Computed values

1. A15 Mo: DFT (r2SCAN) V/N 15.9 A^3/atom [experiment: Mo (Im-3m): volume = 15.59 Å³/atom (diffraction)]
2. AgC$_2$Se$_2$O$_6$F$_6$ (#2): r²SCAN+D3(BJ) V/N 14.9 A^3/atom
3. La2LuO3 (P-3m1): MACE-MPA-0 (machine-learned potential) V/N 15.6 A^3/atom
4. HfZr$_3$Cl$_8$ (#160): SevenNet-0+D3(BJ) (machine-learned potential) V/N 21.3 A^3/atom
5. TlSrBr3 (R3c): DFT (PBEsol) V/N 37.7 A^3/atom
6. Li$_2$Ge (#63): DFT (PBEsol) V/N 15.0 A^3/atom
7. Li$_3$LaBi$_2$ (#164): DFT (r2SCAN) V/N 24.6 A^3/atom [experiment: volume = 24.06 Å³/atom (200 K, diffraction)]
8. Cu$_2$ZnSnSe$_3$Te (#8), ε$_{biax}$ = -1.2% in the (001) plane: hybrid DFT (HSE06) V/N 24.5 A^3/atom
9. HgZn$_2$S$_2$Se (#44): DFT (r2SCAN) V/N 22.6 A^3/atom
10. Pd3Zn2Al (Cmmm): DFT (PBEsol) V/N 13.8 A^3/atom
11. Hf$_2$Se$_4$I$_3$Br (#1): HSE06+D3(BJ) V/N 29.1 A^3/atom
12. Zr3As (Pm-3n): DFT (PBEsol) V/N 19.6 A^3/atom
13. Sn$_4$S$_5$ (#87), ε$_{biax}$ = +2.4% in the (110) plane: HSEsol (remark: doubtful: the cells may differ in a second way, such as a distortion that only some of them made, so their differences needn't come from the stated change) V/N 24.5 A^3/atom
14. Ga2AlBAs4 (P-42m): DFT (PBEsol) V/N 20.2 A^3/atom
15. PtPdSn (#12): optPBE-vdW V/N 17.9 A^3/atom
16. Ta$_3$Ru (#71): hybrid DFT (HSE06) V/N 16.7 A^3/atom
17. CaSnS$_2$ (#123), ε$_{biax}$ = +1.5% in the (001) plane: B3LYP V/N 25.7 A^3/atom
18. In$_2$AgSn$_2$ (#164): r²SCAN+D3(BJ) V/N 26.0 A^3/atom
19. BaSr$_2$Bi$_2$ (#164): DFT (PBEsol) (remark: doubtful: two programs disagree under PBEsol) V/N 42.5 A^3/atom
20. HfRhNiCu (#47), ε$_{biax}$ = -0.8% in the (001) plane: DFT-LDA V/N 13.1 A^3/atom
21. Na$_2$Bi$_2$O$_2$SSe (#99), [001] axis strained uniaxially by +1.5%: DFT (PBEsol) V/N 19.0 A^3/atom
22. KLiPdCl$_6$ (#149), ε$_{biax}$ = -1.6% in the (11$\bar{2}$0) plane: mBEEF V/N 26.3 A^3/atom
23. Cu$_2$InSbO$_6$ (#146): PET-OMat-S (machine-learned potential) V/N 11.6 A^3/atom
24. CsNaOsO$_4$ (#82): MACE-MPA-0 (machine-learned potential) V/N 23.8 A^3/atom
25. MgLaNS (P4/mmm): DFT (r2SCAN) V/N 19.1 A^3/atom
26. LaScO$_3$ (#74): hybrid DFT (HSE06) V/N 13.2 A^3/atom [experiment: LaScO3 (Pnma): volume = 13.31 Å³/atom (diffraction)]
27. half-Heusler ZrCoAs: DFT (PBEsol) V/N 16.0 A^3/atom
28. chalcopyrite CuAlTe$_2$: DFT (r2SCAN) V/N 27.4 A^3/atom
29. Al4As3Sb (P3m1): DFT (PBEsol) V/N 24.3 A^3/atom
30. BaVN$_3$ (#63): BEEF-vdW V/N 16.0 A^3/atom
31. Y2Ti2GeSi (P4mm): SOGGA11 V/N 21.8 A^3/atom
32. Zn$_3$S$_2$Se (#156), ε$_{biax}$ = -1.5% in the (0001) plane: PET-OMAD-S+D3(BJ) (machine-learned potential) V/N 19.3 A^3/atom